Benchmark for BaSn2 (P-3m1)

Lattice constant a. Calculations give 4.706 Å with r²SCAN and 4.681 Å with PBEsol. Measurements give 4.655 Å (EuGe2-type hexagonal (hP3), powder X-ray diffraction).

Volume. Calculations give 35.69 Å³/atom with HSE06, 34.4 Å³/atom with HSEsol, 35.34 Å³/atom with rev-vdW-DF2, 34.36 Å³/atom with PBEsol, 33.56 Å³/atom with HSE06+D3, 35.76 Å³/atom with HSE12s, 39.46 Å³/atom with GAM, 35.23 Å³/atom with r²SCAN+rVV10, 36.42 Å³/atom with PBE, 33.19 Å³/atom with LDA, 35.94 Å³/atom with r²SCAN, 36.78 Å³/atom with SevenNet-0 (machine-learned potential) and 36.68 Å³/atom with PET-OMat-S (machine-learned potential). In the lab it is 34.65 Å³/atom (293 K, diffraction).

Lattice constant c. Calculations give 5.62 Å with r²SCAN and 5.42 Å with PBEsol. In the lab it is 5.546 Å (EuGe2-type hexagonal (hP3), earlier experiment).